- NbRuGe in P-6m2, neutral point defect Vac_Ru, 36-atom cell: vdW-DF-cx electronic density of states near the Fermi level (within about 0.4 eV) 0.604 states/eV per atom
- Ca2RhGeSn in C2/m, neutral Rh vacancy, 30-atom cell: mBEEF electronic density of states near the Fermi level (within about 0.4 eV) 0.465 states/eV per atom
- Sn3PbSSeTe2 in I4mm: PBEsol atomic volume 28.8 Å^3/atom
- Ta2Mo3S5Se5 in P1: HSE06 electronic density of states near the Fermi level (within about 0.4 eV) 0.269 states/eV per atom
- CaPdGa2Ge (100) in I4mm, 6.2 Å film: HSE06 electronic density of states near the Fermi level (within about 0.2 eV) 0.375 states/eV per atom
- HfNi2Si2 in P4/nmm: PET-OMat-S (machine-learned potential) C44 86.59 GPa, Hill-averaged Poisson ratio 0.323, longitudinal wave speed cL in a polycrystal 5.508 km s⁻¹, aggregate shear-wave velocity VS 2.814 km s⁻¹, Debye temperature (elastic) 393.8 K
- UPb2 (100) in Cmmm, 6.7 Å film: HSE06 net magnetic moment μ 0.65 μB per atom
- half-Heusler VRuSb, point defect Os_Ru, 1 in 8: CAM-B3LYP calculated widest band gap in the vicinity of the Fermi level 3.472 eV, calculated E_gap (HOMO-LUMO) 3.472 eV
- HfNb2TiO8 in Cmm2, (100) surface, 10.1 Å film: PBEsol (remark: doubtful: the cell isn't fully relaxed) surface energy γ 0.75 J/m²
- TiMo3S6Te2 in P1, neutral point defect Te_i, 24-atom cell: r²SCAN+D3(BJ) (remark: doubtful: the cells may differ in a second way, such as a distortion that only some of them made, so their differences needn't come from the stated change) electronic density of states near the Fermi level (within about 0.4 eV) 0.336 states/eV per atom
- CoNi2Cu in P4/mmm, point defect Au_Cu, 1 in 8: r2SCAN electronic density of states near the Fermi level (within about 0.4 eV) 0.815 states/eV per atom, spin polarization near EF -64.59 %, total spin moment ms of the cell 24.93 μ_B, maximum local spin moment 2.025 μ_B
- AgCuAu2Sn2 (001) in Immm, 6.8 Å film: LDA (remark: doubtful: it includes the strain energy of another functional's geometry) surface energy γ 0.85 J/m²
- Ga2Si2O7 (010) in P2_1/c, 4.7 Å film: PBEsol calculated Eg (direct) 2.457 eV
- Ta2Nb2CrN5 (110) in I4mm, 6.5 Å film: PBEsol (remark: not the ground state; doubtful: the cell's symmetry or starting geometry may have kept it from a lower structure) E_vac − EF 3.14 eV
- In5GaAs6 in P3m1, neutral point defect Vac_In (site 1 of 5), 36-atom cell, from the pure elements: PBEsol (remark: doubtful) defect formation energy 3.04 eV
- TaSn3S4Se4 in P2/m, neutral S vacancy (next to 3 Sn), 24-atom cell, from the pure elements: r2SCAN (remark: doubtful: it includes the strain energy of another functional's geometry) defect formation energy 1.95 eV
- Pd3Ge (010) in Pnma, 3.9 Å film: PBEsol E_vac − EF 4.65 eV
- double perovskite Sr2AlNbO6, point defect Au_Al, 1 in 4: MS-PBEl (remark: doubtful: it includes the strain energy of another functional's geometry) substitutional energy 10.18 eV
- Cd4ZnS5, (010) film, about 10 Å thick ({110} on the underlying cubic axes), with O for the outermost S: HSEsol VBM depth below vacuum 6.07 eV
- LiLa2CuO2S2 in P-4m2, neutral Cu vacancy, 32-atom cell, from the pure elements: SevenNet-l3i5 (machine-learned potential) defect formation energy 0.46 eV
- orthorhombic Ta3N5: MACE-MPA-0 (machine-learned potential) atomic volume 12.9 Å^3/atom; vs experiment: volume 12.82 Å³/atom (diffraction)
- Ba5Bi2O2 in C2/m, (010) surface, 8.3 Å film: N12 E_vac − EF 2.11 eV
- CaLaRh4In2 in P-6m2: PET-OMAD-S (machine-learned potential) minimum optical phonon frequency ω_min at the Γ point (imaginary modes negative) 47.28 cm^-1
- Mg4IrCu2, (0001) film, about 14 Å thick (on the ordered crystal's own axes): v2-sregTM electronic density of states near the Fermi level (within about 0.2 eV) 0.556 states/eV per atom